Computed values

C15 TaCo2 (Fd-3m) / DFT (PBE) / DOS within ~0.4 eV of EF 1.446 states/eV per atom / spin polarization ratio near the Fermi energy -13.48 % / maximum site-projected spin moment 0.362 μB
TlBS3 (P2_1/c), Si-for-Tl substitution, doped with 25% silicon / HSEsol / theoretical largest gap near EF 1.126 eV / theoretical energy gap between occupied and unoccupied states 1.126 eV / total spin moment ms of the cell 1 μB / maximum site-projected spin moment 0.240 μB
HfC (I4/mmm), Sc-for-Hf substitution, +0.5% equibiaxial strain parallel to (001), Sc doping level 25% / DFT (PBE) / DOS within ~0.4 eV of EF 0.273 states/eV per atom
tetragonal SrRuO3 (I4/mcm) / r2SCAN meta-GGA / total magnetic moment per atom 0.40 μB per atom; vs experiment: SrRuO3 (orthorhombic distorted perovskite (GdFeO3 type), Pnma): saturation moment per atom 0.28 μB (high-field magnetization)
NaAgRe2O8 (I-4) / DFT (PBEsol) / ΔEf -1.49 eV per atom
GaAl2As3 (Imm2), (010) surface plane, 18.3 Å slab / SCAN / theoretical band gap 1.24 eV
K4PtNiH4 (P4/mmm), (110) surface plane, 5.7 Å slab / DFT (PBEsol) / IP 2.23 eV
Pd, (001) surface plane, 3.9 Å slab / DFT (PBE) / DOS within ~0.2 eV of EF 2.069 states/eV per atom